Q: What does r2SCAN meta-GGA give for HfKNbO6Sr (No. 216)?
A: The calculated band-gap energy is 2.95 eV.

Q: What does r2SCAN meta-GGA give for GdO6Sc3 (No. 166)?
A: The calculated minimum direct band gap is 3.89 eV.

Q: What does r2SCANh give for CoLaO3 (No. 2)?
A: The cell volume per atom is 11.3 Å3/atom.
Experimentally, CoLaO3 (Pm-3m) has a volume of 11.15 Å³/atom (diffraction).

Task: estimate the r2SCAN meta-GGA result for AsO3Tl (No. 148).
Answer: shear modulus of elasticity 23 GPa and Young's modulus 55 GPa

Q: What does AFQMC on the volume (with the RPA's size correction) give for NbBO4 (I41/amd)?
A: The V_0 (AFQMC) is 8.80 Å3/atom, the relative change in cell volume on going from DFT to auxiliary-field QMC is -0.9 % and the auxiliary-field QMC bulk modulus B is 288 GPa.
Measurements on it find a volume of 8.81 Å³/atom (diffraction).

Task: estimate the r2SCAN meta-GGA result for MoN2Ti (No. 194).
Answer: ρ 7.27 g/cm3, energy above the lowest-energy combination of other phases 125 meV per atom, cohesive energy 6.09 eV per atom and DOS at the Fermi level 0.43 per eV per atom

Q: What does r2SCAN+rVV10 give for CoMgTe3 (No. 147)?
A: The cell volume per atom is 27.0 Å3/atom.

Q: What does r2SCAN meta-GGA give for LaMg2TaO6 (P21)?
A: The ρ is 6.54 g/cm3, the energy above the lowest-energy combination of other phases is 78 meV per atom and the cohesive energy is 6.46 eV per atom.

Task: estimate the r2SCAN+rVV10 result for Ga2Sn2O5 (P21/c).
Answer: calculated minimum direct band gap 0.43 eV

Task: estimate the r2SCAN meta-GGA result for B2Ni5Si(211) (No. 140) (treated as non-magnetic).
Answer: E_surf 2.16 J m⁻²

Q: What does r2SCAN+rVV10 give for RbBeSb (P63/mmc)?
A: The E_f is -0.33 eV per atom.

Q: What does r2SCAN meta-GGA give for Cu4O4Ta (No. 20)?
A: The E_f is -1.40 eV per atom.